r2SCAN meta-GGA run on Ce3AgSiS7 [P6_3], 600 K finished: lattice thermal conductivity (a) = 0.79 W/(m K), lattice thermal conductivity (b) = 0.79 W/(m K), lattice thermal conductivity (c) = 1.6 W/(m K)
r²SCAN+rVV10 run on CsYZnSe3 [Cmcm], at 300 K finished: lattice thermal conductivity (a) = 2.7 W/(m K), lattice thermal conductivity (b) = 0.82 W/(m K), lattice thermal conductivity (c) = 1.5 W/(m K)
r2SCAN meta-GGA run on eta2-CuAl [C2/m], at 600 K (remark: metallic, and in good metals electrons carry most of the heat; by r2SCAN, their part is 150 W/(m K) at 300 K; the lattice part leaves out scattering by electrons, so may be too high) finished: lattice thermal conductivity = 2.5 W/(m K), isotopically pure lattice thermal conductivity = 2.5 W/(m K), lattice thermal conductivity in 100 nm grains = 1.9 W/(m K), lattice thermal diffusivity = 0.85 mm²/s, isochoric heat capacity = 2.95 MJ/(m³ K), heat capacity weighted anharmonic linewidth percent of frequency = 5.1
r2SCAN meta-GGA run on YScSi2O7 [C2], 300 K finished: lattice thermal conductivity (a) = 7.9 W/(m K), lattice thermal conductivity (b) = 6.2 W/(m K), lattice thermal conductivity (c) = 7.7 W/(m K)
r²SCAN+U run on Mn2ScInO6 [R3], 600 K finished: lattice thermal conductivity = 4.0 W/(m K), isotopically pure lattice thermal conductivity = 4.0 W/(m K), lattice thermal conductivity in 100 nm grains = 3.0 W/(m K), lattice thermal diffusivity = 1.1 mm²/s, isochoric heat capacity = 3.47 MJ/(m³ K), heat capacity weighted anharmonic linewidth percent of frequency = 3.6
r2SCAN meta-GGA run on Li3TaO4 [P2/c], 300 K finished: lattice thermal conductivity = 3.5 W/(m K), isotopically pure lattice thermal conductivity = 3.5 W/(m K), lattice thermal conductivity in 100 nm grains = 2.7 W/(m K), lattice thermal diffusivity = 1.1 mm²/s, isochoric heat capacity = 3.35 MJ/(m³ K), heat capacity weighted anharmonic linewidth percent of frequency = 5.0
r²SCAN+rVV10 run on MgGa2Te4 [R-3m], 600 K finished: lattice thermal conductivity (a) = 2.6 W/(m K), lattice thermal conductivity (b) = 2.6 W/(m K), lattice thermal conductivity (c) = 0.67 W/(m K)
r²SCAN+U run on Ca2VO3 [Immm], at 600 K finished: lattice thermal conductivity = 11 W/(m K), isotopically pure lattice thermal conductivity = 11 W/(m K), lattice thermal conductivity in 100 nm grains = 6.5 W/(m K), lattice thermal diffusivity = 3.3 mm²/s, isochoric heat capacity = 3.18 MJ/(m³ K), heat capacity weighted anharmonic linewidth percent of frequency = 2.8
r2SCAN meta-GGA run on HfO2 [Pbca], 300 K finished: lattice thermal conductivity (a) = 12 W/(m K), lattice thermal conductivity (b) = 11 W/(m K), lattice thermal conductivity (c) = 9.8 W/(m K) [measured: HfO2 (monoclinic, P21/c): thermal conductivity = 1.14 W/(m K); HfO2 (phase not stated): thermal conductivity = 1.73 W/(m K) (ceramic, density 9.0 g/cm3)]
r2SCAN meta-GGA run on HfPN3 [C2/c], 600 K finished: lattice thermal conductivity (a) = 3.8 W/(m K), lattice thermal conductivity (b) = 3.3 W/(m K), lattice thermal conductivity (c) = 5.8 W/(m K)
r²SCAN+rVV10 run on beta-HfNI, 600 K finished: lattice thermal conductivity = 6.1 W/(m K), isotopically pure lattice thermal conductivity = 6.1 W/(m K), lattice thermal conductivity in 100 nm grains = 4.4 W/(m K), lattice thermal diffusivity = 3.2 mm²/s, isochoric heat capacity = 1.91 MJ/(m³ K), heat capacity weighted anharmonic linewidth percent of frequency = 2.0
r2SCAN meta-GGA run on LiErP4O12 [C2/c], 600 K finished: lattice thermal conductivity = 1.7 W/(m K), isotopically pure lattice thermal conductivity = 1.7 W/(m K), lattice thermal conductivity in 100 nm grains = 1.5 W/(m K), lattice thermal diffusivity = 0.58 mm²/s, isochoric heat capacity = 2.89 MJ/(m³ K), heat capacity weighted anharmonic linewidth percent of frequency = 4.0
r2SCAN meta-GGA run on Al3O3(PO4) [R3m], 300 K finished: lattice thermal conductivity (a) = 13 W/(m K), lattice thermal conductivity (b) = 13 W/(m K), lattice thermal conductivity (c) = 14 W/(m K)
r²SCAN+U run on NiScF5 [C2/c], at 300 K finished: lattice thermal conductivity (a) = 5.3 W/(m K), lattice thermal conductivity (b) = 2.9 W/(m K), lattice thermal conductivity (c) = 2.8 W/(m K)
r2SCAN meta-GGA run on NaNbO2 [P6_3/mmc], 600 K finished: lattice thermal conductivity (a) = 18 W/(m K), lattice thermal conductivity (b) = 18 W/(m K), lattice thermal conductivity (c) = 3.9 W/(m K)
r²SCAN+rVV10 run on K3PS4 [Pnma], at 300 K finished: lattice thermal conductivity (a) = 0.59 W/(m K), lattice thermal conductivity (b) = 0.72 W/(m K), lattice thermal conductivity (c) = 0.51 W/(m K)
r2SCAN meta-GGA run on ordered AgGaSe0.5S1.5 [C2], 300 K finished: lattice thermal conductivity (a) = 0.78 W/(m K), lattice thermal conductivity (b) = 0.79 W/(m K), lattice thermal conductivity (c) = 0.85 W/(m K)
r2SCAN meta-GGA run on cubic SrF2 [Fm-3m], at 300 K finished: lattice thermal conductivity = 10 W/(m K), isotopically pure lattice thermal conductivity = 10 W/(m K), lattice thermal conductivity in 100 nm grains = 6.9 W/(m K), lattice thermal diffusivity = 4.4 mm²/s, isochoric heat capacity = 2.32 MJ/(m³ K), heat capacity weighted anharmonic linewidth percent of frequency = 2.2 [measured: thermal conductivity = 9.9 W/(m K) (295 K)]
r2SCAN meta-GGA run on LiMgAlF6 [P321], 600 K finished: lattice thermal conductivity = 3.2 W/(m K), isotopically pure lattice thermal conductivity = 3.3 W/(m K), lattice thermal conductivity in 100 nm grains = 2.9 W/(m K), lattice thermal diffusivity = 0.84 mm²/s, isochoric heat capacity = 3.88 MJ/(m³ K), heat capacity weighted anharmonic linewidth percent of frequency = 5.2
r²SCAN+rVV10 run on PtSeS [P2_1/m], 600 K finished: lattice thermal conductivity = 23 W/(m K), isotopically pure lattice thermal conductivity = 23 W/(m K), lattice thermal conductivity in 100 nm grains = 13 W/(m K), lattice thermal diffusivity = 11 mm²/s, isochoric heat capacity = 2.01 MJ/(m³ K), heat capacity weighted anharmonic linewidth percent of frequency = 0.78
r2SCAN meta-GGA run on LaLuO3 [R-3], 600 K finished: lattice thermal conductivity = 3.2 W/(m K), isotopically pure lattice thermal conductivity = 3.2 W/(m K), lattice thermal conductivity in 100 nm grains = 2.4 W/(m K), lattice thermal diffusivity = 1.3 mm²/s, isochoric heat capacity = 2.55 MJ/(m³ K), heat capacity weighted anharmonic linewidth percent of frequency = 5.9
r2SCAN meta-GGA run on BeCdGe2P4 [I-4], at 600 K finished: lattice thermal conductivity = 9.1 W/(m K), isotopically pure lattice thermal conductivity = 9.4 W/(m K), lattice thermal conductivity in 100 nm grains = 3.9 W/(m K), lattice thermal diffusivity = 4.6 mm²/s, isochoric heat capacity = 1.99 MJ/(m³ K), heat capacity weighted anharmonic linewidth percent of frequency = 1.3
r2SCAN meta-GGA run on Bi4O3(BO3)2 [P2_1/c], 300 K finished: lattice thermal conductivity (a) = 0.96 W/(m K), lattice thermal conductivity (b) = 1.0 W/(m K), lattice thermal conductivity (c) = 0.93 W/(m K)
r2SCAN meta-GGA run on CuSeO4 [P2_1/m], 600 K finished: lattice thermal conductivity (a) = 2.4 W/(m K), lattice thermal conductivity (b) = 1.6 W/(m K), lattice thermal conductivity (c) = 1.3 W/(m K)
r²SCAN+rVV10 run on SrCaMgBi2 [Cmc21], at 300 K finished: lattice thermal conductivity (a) = 2.2 W/(m K), lattice thermal conductivity (b) = 1.4 W/(m K), lattice thermal conductivity (c) = 1.1 W/(m K)
r2SCAN meta-GGA run on BaZnP2O7 [P-1], 600 K finished: lattice thermal conductivity (a) = 1.3 W/(m K), lattice thermal conductivity (b) = 0.74 W/(m K), lattice thermal conductivity (c) = 1.1 W/(m K)
r2SCAN meta-GGA run on PrLuO3 [Pnma], at 300 K finished: lattice thermal conductivity = 2.6 W/(m K), isotopically pure lattice thermal conductivity = 2.6 W/(m K), lattice thermal conductivity in 100 nm grains = 1.9 W/(m K), lattice thermal diffusivity = 1.1 mm²/s, isochoric heat capacity = 2.39 MJ/(m³ K), heat capacity weighted anharmonic linewidth percent of frequency = 4.8
r²SCAN+U run on YMoO3 [Pnma], 300 K finished: lattice thermal conductivity = 1.9 W/(m K), isotopically pure lattice thermal conductivity = 2.0 W/(m K), lattice thermal conductivity in 100 nm grains = 1.8 W/(m K), lattice thermal diffusivity = 0.73 mm²/s, isochoric heat capacity = 2.66 MJ/(m³ K), heat capacity weighted anharmonic linewidth percent of frequency = 6.8
r2SCAN meta-GGA run on wurtz-kesterite Li2ZnGeSe4, 600 K finished: lattice thermal conductivity = 2.0 W/(m K), isotopically pure lattice thermal conductivity = 2.0 W/(m K), lattice thermal conductivity in 100 nm grains = 1.4 W/(m K), lattice thermal diffusivity = 1.1 mm²/s, isochoric heat capacity = 1.73 MJ/(m³ K), heat capacity weighted anharmonic linewidth percent of frequency = 4.4
r²SCAN+rVV10 run on MgMnGa4Se8 [P-4], at 300 K finished: lattice thermal conductivity = 6.0 W/(m K), isotopically pure lattice thermal conductivity = 6.1 W/(m K), lattice thermal conductivity in 100 nm grains = 3.1 W/(m K), lattice thermal diffusivity = 3.8 mm²/s, isochoric heat capacity = 1.56 MJ/(m³ K), heat capacity weighted anharmonic linewidth percent of frequency = 0.82
r2SCAN meta-GGA run on Ruddlesden-Popper Ca3Ru2O7, 600 K finished: lattice thermal conductivity = 3.1 W/(m K), isotopically pure lattice thermal conductivity = 3.1 W/(m K), lattice thermal conductivity in 100 nm grains = 2.6 W/(m K), lattice thermal diffusivity = 0.96 mm²/s, isochoric heat capacity = 3.23 MJ/(m³ K), heat capacity weighted anharmonic linewidth percent of frequency = 4.2
r2SCAN meta-GGA run on SrGeRuO5 [C2/c], 600 K finished: lattice thermal conductivity (a) = 3.1 W/(m K), lattice thermal conductivity (b) = 2.5 W/(m K), lattice thermal conductivity (c) = 2.6 W/(m K)